At the GGA-PBEsol level, beta-potassium bismuth sulfide shows a modulus of rigidity (Hill average) of 24.56 GPa, an E_VRH of 61.61 GPa, a C11 of 80.94 GPa, a C12 of 22.66 GPa and a C13 of 26.44 GPa. In the lab, FeS2 (Pnnm) shows a volume of 13.61 Å³/atom (diffraction). At the PET-OMAD-S (machine-learned potential) level, orthorhombic iron(II) disulfide shows a volume of 13.0 A^3/atom. At the GGA-PBEsol level, AlGaAs2 in P3m1 (pressurized to 8 GPa) shows an a of 3.888 Å, a c-axis lattice parameter of 6.411 Å, a crystallographic density Dx of 4.877 g/cm^3, a mean nearest-neighbor separation of 2.387 Å, a distance from gallium to the closest atom in its first coordination shell of 2.392 Å and a longest center-to-vertex distance in the Ga coordination polyhedron of 2.396 Å. At the GGA-PBE level, ZnMg3O4 in Pm-3m (-3% equibiaxial strain in (001), other strain components zero) shows a calculated direct gap Eg,dir of 3.669 eV. When unstrained Ga3Ta (I4/mmm) is measured, the volume is 16.05 Å³/atom (diffraction). At the GGA-PBE level, Ga3Ta in I4/mmm (ε_biax = +2.4% in the (001) plane) shows a volume of 16.8 A^3/atom. According to DFT-LDA, L12 LuPd3 has an average DOS within approximately ±0.2 eV of the Fermi level of 0.630 states/eV per atom, a mean Fermi velocity ⟨vF⟩ of 3.925 10⁵ m/s, a modulus of rigidity (Hill average) of 72.07 GPa, an E_VRH of 190.1 GPa, a C11 of 237.6 GPa and a C12 of 143.1 GPa. Experimentally, unstrained BP (zinc blende, F-43m) has a band gap of 2.0 eV. At the WC level, c-boron phosphide (ε_biax = +1.2% in the (001) plane) shows a calculated bandgap of 0.98 eV. According to r2SCAN meta-GGA, VWC2 in P-3m1 has an average DOS within approximately ±0.2 eV of the Fermi level of 0.631 states/eV per atom, a mean Fermi velocity ⟨vF⟩ of 3.441 10⁵ m/s, a modulus of rigidity (Hill average) of 215.1 GPa, an E_VRH of 532.1 GPa, a C11 of 559.0 GPa and a C12 of 128.2 GPa. According to GGA-PBEsol, AlScN2 in P-4m2 (ε_biax = -0.8% in the (001) plane) has an a of 3.225 Å, a c-axis lattice parameter of 4.689 Å, a crystallographic density Dx of 3.403 g/cm^3, a mean nearest-neighbor separation of 1.962 Å, a distance from scandium to the closest atom in its first coordination shell of 2.064 Å and a longest center-to-vertex distance in the Sc coordination polyhedron of 2.064 Å. Experiment gives ZnAu (Pm-3m) a C11 of 141.8 GPa (single crystal, ultrasonic pulse echo) and a C12 of 126.3 GPa (single crystal, ultrasonic pulse echo). At the GGA-PBEsol level, B2 ZnAu in Pm-3m shows an average DOS within approximately ±0.2 eV of the Fermi level of 0.233 states/eV per atom, a mean Fermi velocity ⟨vF⟩ of 15.21 10⁵ m/s, a modulus of rigidity (Hill average) of 24.45 GPa, an E_VRH of 69.39 GPa, a C11 of 150.6 GPa and a C12 of 139.4 GPa. At the DFT-LDA level, YGaN2 in P3m1 shows a calculated bandgap of 1.04 eV. According to GGA-PBEsol, half-Heusler MgPdSb in F-43m has a volume of 20.5 A^3/atom. At the GGA-PBEsol level, TiZrHfN3 in I4mm shows a bulk modulus of 273 GPa. According to DFT-LDA, sodium indate (NaInO2) in R-3m (-0.5% axial strain in the [0001] direction) has a strain energy of 0.130 meV per atom and a σ (uniaxial, tension positive) of -0.699 GPa. Experimentally, C (P63/mmc) has a = 2.463, c = 6.712 Å (hexagonal graphite, x-ray diffraction) and a density of 3.51 g/cm³ (lonsdaleite (hexagonal diamond), calculated density). According to rev-vdW-DF2, graphite (C) in P63/mmc has an a of 2.465 Å, a c-axis lattice parameter of 6.574 Å, a crystallographic density Dx of 2.306 g/cm^3, a mean nearest-neighbor separation of 1.423 Å, a distance from carbon to the closest atom in its first coordination shell of 1.423 Å and a longest center-to-vertex distance in the C coordination polyhedron of 1.423 Å. At the GW (G0W0@PBE) level, rock salt magnesium sulfide (+1% axial strain in the [001] direction) shows a calculated bandgap of 4.17 eV. According to DFT-LDA, NbW2 in I4/mmm (remark: without LO-TO splitting) has a maximum zone-center phonon frequency (no LO-TO splitting) of 255 1/cm. In experiments on GaN (P63mc), the shear modulus is 123 GPa (isotropic average of measured elastic constants), the Young's modulus is 295 GPa (nanoindentation), the C11 is 390 GPa (298 K), the C12 is 145 GPa (wurtzite, single crystal, bulk) and the C13 is 106 GPa (single crystal, 300 K). At the GGA-PBEsol level, wurtzite GaN in P63mc shows a modulus of rigidity (Hill average) of 106.9 GPa, an E_VRH of 270.0 GPa, a C11 of 345.2 GPa, a C12 of 129.8 GPa and a C13 of 94.12 GPa. According to WC, NbZr2HfN4 in P-6m2 has an average DOS within approximately ±0.2 eV of the Fermi level of 0.361 states/eV per atom. At the GGA-PBEsol level, Al6Ru in R-3 shows a bulk modulus of 122 GPa. At the r2SCAN meta-GGA level, CoRuSi2 in P4/mmm (remark: doubtful: it includes the strain energy of another functional's geometry) shows an enthalpy of formation of -0.42 eV/atom. According to GGA-PBEsol, platinum monobismuthide (PtBi) in P63/mmc (cell parameters taken from PtSn) has an average DOS within approximately ±0.2 eV of the Fermi level of 0.421 states/eV per atom. Measurements on YB2 (P6/mmm) at ambient pressure find a volume of 12.12 Å³/atom (diffraction). According to PET-OMAD-S (machine-learned potential), AlB2-type yttrium diboride (pressurized to 8 GPa) has a volume of 11.3 A^3/atom. At the GGA-PBEsol level, B1 barium selenide (-1% axial strain in the [110] direction) shows a harmonic average of the effective mass of holes over crystal directions of 0.448 mₑ, a strain energy of 0.576 meV per atom and a σ (uniaxial, tension positive) of -0.475 GPa. According to GGA-PBEsol, LiBSiO4 in I-4 (ε_biax = +0.8% in the (001) plane) (remark: without LO-TO splitting) has a maximum zone-center phonon frequency (no LO-TO splitting) of 976 1/cm. At the GGA-PBEsol level, Sc3Rh2Au in P-3m1 shows an enthalpy of formation of -0.88 eV/atom. Experimentally, unstrained CaF2 (Fm-3m) has a volume of 13.59 Å³/atom (diffraction). At the PET-MAD-S 1.6 (machine-learned potential) level, alpha-calcium fluoride (+1% axial strain in the [001] direction) shows a volume of 13.6 A^3/atom. Experimentally, Mg2SiO4 (Fd-3m) has a volume of 9.36 Å³/atom (diffraction). At the rigid-ion Morse (force field) level, γ-magnesium orthosilicate shows a volume of 9.7 A^3/atom. According to GW (G0W0@PBE), GaBP2 in P-4m2 has a calculated bandgap of 1.10 eV. When CdS (P63mc) at ambient pressure is measured, the electron mass is 0.2 m_e (at Γ). At the DFT-LDA level, wurtzite CdS in P63mc (at 1.5 GPa) shows an electron effective mass of 0.12 mₑ. At the LAK level, Ge2Si in I41/amd (+2% biaxial strain in the (001) plane) shows a strain energy of 8.424 meV per atom and a ⟨σ∥⟩ (tension positive) of 2.878 GPa. At the GGA-PBEsol level, Tl2SiF6 in Fm-3m shows a volume of 16.5 A^3/atom.